First-principles data

Task: estimate the GFN1-xTB (tight binding) result for Ga2AlAs3 (space group P3m1, trigonal) (2 GPa).
Answer: volume per atom 22.5 Å^3/atom

Task: estimate the hybrid DFT (HSE06) result for 211 MAX phase V2AlC ([1-100] axis strained uniaxially by +3%).
Answer: volume per atom 11.8 Å^3/atom

Q: What does DFT (PBEsol) give for PbZn4Se5 (space group Imm2)?
A: The frequency of the lowest Γ-point optical mode (negative values denote imaginary frequencies) is 18.76 cm-1, the average high-frequency dielectric constant is 8.111 and the polarization-averaged long-wavelength refractive index is 2.848.

Q: What does DFT (r2SCAN) give for BaMnZnF6 (space group P312)?
A: The volume per atom is 16.0 Å^3/atom.

Q: What does hybrid DFT (HSE06) give for Fe7Al2 (space group P-3m1) (at 6 GPa) (remark: doubtful: the cell isn't fully relaxed)?
A: The magnetic moment is 2.08 Bohr magnetons per atom.

Q: What does DFT (PBEsol) give for Ba2AlNbO6 (space group Fm-3m) (+1% uniaxial strain along [111])?
A: The strain-induced change in total energy is 1.184 meV/atom and the uniaxial stress (tension positive) is 3.023 GPa.

Q: What does DFT (r2SCAN) give for ZrCuAg (space group P4/nmm, tetragonal)?
A: The crystallographic density Dx is 8.383 g/cm3, the average nearest-neighbour interatomic distance is 2.753 Å, the unit cell dimension a is 3.316 Å, the lattice constant c is 9.462 Å and the average of the 14 shortest interatomic distances from the Cu site is 2.995 Å.

Q: What does DFT (r2SCAN) give for SrAlGaS2Se2 (space group Ama2, orthorhombic)?
A: The conduction-band effective mass is 0.54 m_0.

Task: estimate the DFT (r2SCAN) result for Sn2Si3C3 (space group Pm).
Answer: d_avg (Sn site to first-shell neighbours) 2.574 Å

Q: What does DFT (PBEsol) give for Ba4AsSe2F (space group P2/m)?
A: The harmonic mean of the directional hole effective masses is 0.371 m_0, the arithmetic mean of the Voigt and Reuss shear moduli is 18.08 GPa, the modulus of elasticity (Hill average) is 46.11 GPa, the Hill-averaged Poisson ratio is 0.275 and the longitudinal wave speed cL in a polycrystal is 3.405 km/s.

Q: What does PET-OMAD-S (machine-learned potential) give for Sr6Te4SSe (space group C2/m, monoclinic)?
A: The volume per atom is 33.3 Å^3/atom.

In experiments on MgSiO3 (R-3), the C44 is 106 GPa (ilmenite structure, 298 K), the Poisson's ratio is 0.24 (akimotoite), the longitudinal speed of sound is 10.1 km/s (akimotoite), the transverse speed of sound is 5.9 km/s (ilmenite, 298 K, isotropic aggregate (VRH)) and the Debye temperature is 943 K (from elastic constants, from the density and sound velocities measured by Weidner and Ito).
Q: What does DFT (PBEsol) give for akimotoite (MgSiO3) (space group R-3, rhombohedral)?
A: The C44 is 102.7 GPa, the maximum phonon frequency at Γ (simulation cell) is 776.0 cm-1, the Hill-averaged Poisson ratio is 0.242, the longitudinal wave speed cL in a polycrystal is 9.901 km/s, the shear sound speed (polycrystalline) is 5.773 km/s and the Debye temperature derived from elastic moduli is 922.2 K.